First-principles data

MS-B86bl predicts that a neutral vanadium vacancy in Ga₃Zn₃V [R3̄m] (supercell size: 28 atoms) has a N(E) within ~0.4 eV of EF of 0.367 states/eV per atom.
GGA-PBEsol gives a mercury atom occupying an aluminum lattice site (next to 4 Cu) in Al₅Cu₃Co [C2] (substitution level 1/20) a N(E) within ~0.4 eV of EF of 0.569 states/eV per atom, a spin polarisation in the vicinity of the Fermi level of -32.11 %, a net spin magnetic moment per cell of 3.666 Bohr magnetons and a largest single-site spin moment (m_max) of 1.015 Bohr magnetons.
vdW-DF3-opt1 gives a neutral nitrogen vacancy (5-fold site) in TaZr₃Hf₃N₈ [R3̄m] (supercell size: 30 atoms) a N(E) within ~0.4 eV of EF of 0.290 states/eV per atom.
GGA-PBEsol predicts that a neutral silicon vacancy in GaZr₄Si [I422] (supercell size: 24 atoms) has a N(E) within ~0.4 eV of EF of 0.891 states/eV per atom.
HSE06 predicts that a neutral C-on-N antisite in Ti8C3N2 [C2/m] (26-atom cell) has a N(E) within ~0.4 eV of EF of 0.333 states/eV per atom.
rMS-RPBEl gives Hf₂ScB₆ [P3̄1m] a N(E) within ~0.4 eV of EF of 0.166 states/eV per atom.
N12-SX gives Pd2TeSe3 [Pc] a N(E) within ~0.4 eV of EF of 0.455 states/eV per atom.
GGA-PBEsol gives L12 AlNi₃ a N(E) within ~0.4 eV of EF of 0.965 states/eV per atom, a spin polarisation in the vicinity of the Fermi level of -23.80 % and a largest single-site spin moment (m_max) of 0.240 Bohr magnetons. As measured, AlNi3 (Pm-3m) has an ordered moment of 0.075 μB (cubic Cu3Au type (L1_2), for Ni, magnetisation).
r²SCAN predicts that GeSb₂Te₄ [R3̄m] has a N(E) within ~0.4 eV of EF of 0.447 states/eV per atom.
r²SCAN predicts that a platinum atom occupying a silver lattice site in Cu₆Ag [R3̄] (substitution level 1/4) has a N(E) within ~0.4 eV of EF of 0.302 states/eV per atom.
PBEsol+SOC gives Co₄UB [P6/mmm] (remark: doubtful: the run may have ended in a false, metastable or unconverged electronic or spin state) a N(E) within ~0.4 eV of EF of 1.432 states/eV per atom and a largest single-site spin moment (m_max) of 0.011 Bohr magnetons.
r²SCAN predicts that a sodium atom occupying a barium lattice site in cubic MoBaO₃ (7.14% Na doping) has a N(E) within ~0.4 eV of EF of 0.394 states/eV per atom.
HSE06 gives an aluminum atom occupying a gallium lattice site (site 3 of 3) in Ga₃La [C2/m] (substitution level 1/24) a N(E) within ~0.4 eV of EF of 0.206 states/eV per atom.
GGA-PBEsol gives Ag substituting for Rh (next to 4 Ir and 8 Rh) in IrRh6Zn [P4/mmm] (1 in 24) a N(E) within ~0.4 eV of EF of 1.030 states/eV per atom.
WC gives Ni₂NbTaSi₂ [Pmn2₁] a N(E) within ~0.4 eV of EF of 0.592 states/eV per atom.
r²SCAN predicts that a neutral palladium vacancy (site 2 of 2) in Pd₃Zr [I4/mmm] (supercell size: 32 atoms) has a N(E) within ~0.4 eV of EF of 0.436 states/eV per atom.
HSE06 gives a neutral potassium vacancy in SnTaK₂O₆ [Fm3̄m] (supercell size: 30 atoms) a N(E) within ~0.4 eV of EF of 0.462 states/eV per atom.
SCAN+rVV10 gives ZnAg₃Y₄ [P4/mmm] a N(E) within ~0.4 eV of EF of 0.646 states/eV per atom.
r²SCAN predicts that W substituting for Mo (site 2 of 4) in Ti4Mo4C3N5 [P3m1] (8.33% W) has a N(E) within ~0.4 eV of EF of 0.489 states/eV per atom.
r²SCAN gives W₂CrNb₂ [C2/m] a N(E) within ~0.4 eV of EF of 0.595 states/eV per atom and an energy of mixing ΔE_mix (reference states: Cr₃W₂ and Nb₃W₂, both in space group C2/m) of 21.32 meV atom⁻¹.
mBEEF predicts that a neutral native germanium interstitial in SnGe₁₁ [Pmm2] (supercell size: 24 atoms) has a N(E) within ~0.4 eV of EF of 0.255 states/eV per atom.
BEEF-vdW predicts that a silver atom occupying a molybdenum lattice site (site 2 of 2) in MoN [P6₃/mmc] (substitution level 1/16) has a N(E) within ~0.4 eV of EF of 0.450 states/eV per atom.
HSE06 predicts that a bismuth atom occupying an antimony lattice site (4-fold site) in ZnPdBaSb₂ [Cmme] (substitution level 1/12) has a N(E) within ~0.4 eV of EF of 0.223 states/eV per atom.
GGA-PBEsol gives Mo₃Ta [P4/nmm] a N(E) within ~0.4 eV of EF of 0.484 states/eV per atom.
GGA-PBEsol predicts that Cu substituting for Ir in Zr3Ir [C2] (1 in 8) has a N(E) within ~0.4 eV of EF of 1.132 states/eV per atom.
rMS-RPBEl gives a neutral palladium vacancy (site 4 of 5) in In₃Pd₁₂W [P4/mmm] (supercell size: 32 atoms) a N(E) within ~0.4 eV of EF of 0.543 states/eV per atom.
AM05 predicts that a cobalt atom occupying a silicon lattice site (site 2 of 2) in YSi₃ [I4/mmm] (substitution level 1/24) has a N(E) within ~0.4 eV of EF of 0.370 states/eV per atom.
rVV10 gives SnTi₂NbS₈ [C2] a N(E) within ~0.4 eV of EF of 0.299 states/eV per atom.
optB88-vdW predicts that Ta substituting for W in WAs2 [C2/m] (25% Ta) has a N(E) within ~0.4 eV of EF of 0.462 states/eV per atom.
AM05 predicts that BaCa2Au2 [I4/mmm] has a N(E) within ~0.4 eV of EF of 0.687 states/eV per atom.
HSE06 gives Mo substituting for W in HfWRuC [P-6m2] (1 in 8) a N(E) within ~0.4 eV of EF of 0.405 states/eV per atom.
HISS predicts that LaPt4Ga6 [P-6m2] has a N(E) within ~0.4 eV of EF of 0.294 states/eV per atom.